DFT results

Mg3Zn5S6Te2 (P3m1) by GGA-PBEsol → Debye characteristic temperature from elastic data 287.2 K
Hf4Si2AsS (P-6m2) by r²SCAN → mean atomic volume 19 A^3/atom
A15 V3Ge, under uniaxial strain of +3% in the [110] direction, other dimensions fixed by HSE06 → theoretical energy gap 0.0 eV [experimental value: unstrained V3Ge (Pm-3n): band gap = 0 eV (a metal, no gap)]
magnesium tantalum oxide (Mg2TaO3) (P-3m1) by SevenNet-0 (machine-learned potential) → mean atomic volume 10 A^3/atom
C12H14Ru (P212121), under an applied pressure of 3 GPa by r²SCAN+D3(BJ) (remark: without LO-TO splitting) → maximum zone-center phonon frequency (no LO-TO splitting) 3234 cm-1
Li5PS (P4/mmm) by MACE-MPA-0 (machine-learned potential) → heat of formation -0.9 eV atom⁻¹
InGaP2 (P3m1) by PET-OMat-S (machine-learned potential) → lowest optical phonon frequency at Γ (imaginary shown as negative) 60.22 cm-1
CsNaBr2 (P4/nmm) by GGA-PBEsol → hole eff. mass (directional harmonic avg.) 1.242 m_0
C8H16N2O8S2 (P-1), at 6 GPa by HSE06+D3 → a 5.059 Å, b 5.993 Å, lattice constant c 9.664 Å, crystallographic density Dx 2.012 g/cm3, mean nearest-neighbor separation 1.138 Å, min. H–1NN distance 1.022 Å [experimental value: C8H16N2O8S2 (P-1): a = 5.254, b = 6.59, c = 10.342 Å (single crystal, 125 K, single-crystal X-ray diffraction, on the paper's own axes)]
Ta-Rh-Al compound TaRh2Al (P4/mmm) by HSE06 → theoretical energy gap 0.0 eV
Co-Ni-Al compound CoNiAl2 (Fm-3m), with the lattice vectors of NiAgAl2 by r²SCAN → theoretical energy gap 0.0 eV
yttrium gold oxide (YAuO2) (P63/mmc) by MACE-MPA-0 (machine-learned potential) → heat of formation -2.4 eV atom⁻¹
SnSi5Ge6 (P3m1) by PET-OMat-S (machine-learned potential) → GH 44.17 GPa, E_Hill 108.1 GPa, C11 124.8 GPa, C12 38.90 GPa, C13 26.72 GPa, C33 152.3 GPa
MgZn2O3 (P-3m1), -0.8% biaxial strain in the (0001) plane by r²SCAN → E(ε) − E(0) 1.409 meV/atom, average in-plane stress (tensile positive) -2.925 GPa
strontium calcium oxide (Sr3CaO) (Pm-3m) by PET-OMat-S (machine-learned potential) → lowest optical phonon frequency at Γ (imaginary shown as negative) -108.6 cm-1
tetragonal BaWO4, shear strain of +6.75% between the [001] and [110] directions by r²SCANh → theoretical energy gap 6.1 eV